DFT results

## BaTiO3 (barium metatitanate) (space group Amm2, #38), ε_biax = -1.5% in the (010) plane
GGA-PBEsol results
volume: 12.4 Å³/atom
experiment: unstrained BaTiO3 (Amm2): volume = 12.87 Å³/atom (diffraction)

## Cs2GeCl3I3 (space group R3m, #160)
SevenNet-l3i5+D3(BJ) (machine-learned potential) results
volume: 36.4 Å³/atom

## PbSn3O8 (space group Cmmm, #65)
GGA-PBE results
volume: 13.1 Å³/atom

## Zn4S2SeTe (space group P3m1)
GGA-PBEsol results
volume: 22.0 Å³/atom

## SrYGaO4 (space group I4mm, #107)
GGA-PBE results
volume: 12.9 Å³/atom

## L10 CoPt
MACE-MPA-0 (machine-learned potential) results
volume: 13.5 Å³/atom
experiment: volume = 13.34 Å³/atom (diffraction)

## TiRu2Al (space group P4/mmm, #123)
PET-MAD-S 1.6 (machine-learned potential) results
volume: 13.9 Å³/atom

## TiNbSe4 (space group P-6m2, #187)
rev-vdW-DF2 results
volume: 21.4 Å³/atom

## CdZn5O6 (space group Cm)
GGA-PBE results
volume: 13.0 Å³/atom

## HfSnO4 (space group Pmma, #51), ε_biax = -1.5% in the (100) plane
PET-MAD-S 1.6 (machine-learned potential) results
volume: 19.9 Å³/atom

## TaSiC2 (space group P3m1), +1.5% uniaxial strain along [0001]
PET-OMAD-S (machine-learned potential) results
volume: 12.3 Å³/atom

## SrZrRu6Si4 (space group P6/mmm, #191)
GGA-PBEsol results
volume: 15.8 Å³/atom

## NaC (disodium acetylide) (space group I41/acd, #142)
PET-OMat-S (machine-learned potential) results
volume: 18.2 Å³/atom
experiment: volume = 17.13 Å³/atom (diffraction)

## FeZn5O6 (space group Cm, #8)
GGA-PBE results
volume: 12.4 Å³/atom

## ε-cobalt monosilicide, ε_[110] = -3%, uniaxial
GFN1-xTB (tight binding) results
volume: 11.4 Å³/atom

## Ta3SeI7 (space group P63mc, #186), under 2 GPa pressure
PET-MAD-S 1.6+D3(BJ) (machine-learned potential) results
volume: 29.0 Å³/atom

## Zn6B2C3O3 (space group Pmm2, #25)
GGA-PBE results
volume: 11.8 Å³/atom

## Sc3SnB (space group Pm-3m, #221), under 6 GPa pressure
MS2 results
volume: 18.9 Å³/atom
experiment: Sc3SnB (Pm-3m) at ambient pressure: volume = 19.10 Å³/atom (diffraction)

## CuFeOSe (space group P3m1, #156)
GGA-PBE results
remark: not the ground state
volume: 15.7 Å³/atom

## cubic perovskite lead metastannate
r²SCAN results
volume: 13.5 Å³/atom
experiment: PbSnO3 (Fd-3m): volume = 15.39 Å³/atom (diffraction)

## Ti2MoVSi4 (space group Pmm2, #25), ε_biax = -3% in the (010) plane
PET-OMAD-S (machine-learned potential) results
volume: 13.5 Å³/atom

## CuNbO3 (space group R-3, #148)
GGA-PBEsol results
volume: 11.1 Å³/atom
experiment: CuNbO3 (C2/m): volume = 13.54 Å³/atom (diffraction)

## Ga3Al2P5 (space group R3m, #160)
PBEsol+D3 results
volume: 20.3 Å³/atom

## WMo3 (space group R-3m)
PET-OMAD-S (machine-learned potential) results
volume: 15.4 Å³/atom

## PtNi3Si4 (space group Pmc21, #26)
SevenNet-l3i5 (machine-learned potential) results
volume: 13.0 Å³/atom

## ScAlO3 (scandium orthoaluminate) (space group C2/m, #12), ε_biax = -2.25% in the (001) plane
PET-OMAD-S (machine-learned potential) results
volume: 10.0 Å³/atom
experiment: unstrained ScAlO3 (Pnma): volume = 9.30 Å³/atom (283 K, diffraction)

## B1 yttrium monoantimonide
LAK results
volume: 31.1 Å³/atom
experiment: volume = 29.28 Å³/atom (diffraction)

## Li2TaNbO6 (space group R-3, #148)
PET-OMat-S+D3(BJ) (machine-learned potential) results
volume: 10.7 Å³/atom

## V3GeN (space group Cmcm, #63), under 5 GPa pressure
PET-MAD-S 1.6 (machine-learned potential) results
volume: 11.4 Å³/atom

## MnS2 (manganese disulphide) (space group Pa-3, #205)
DFT-LDA results
volume: 13.2 Å³/atom

## TiWO5 (space group Amm2, #38), ε_[010] = +0.8%, uniaxial
MACE-MPA-0 (machine-learned potential) results
volume: 13.6 Å³/atom

## GeSiO4 (space group P-6m2, #187)
GGA-PBEsol results
volume: 18.9 Å³/atom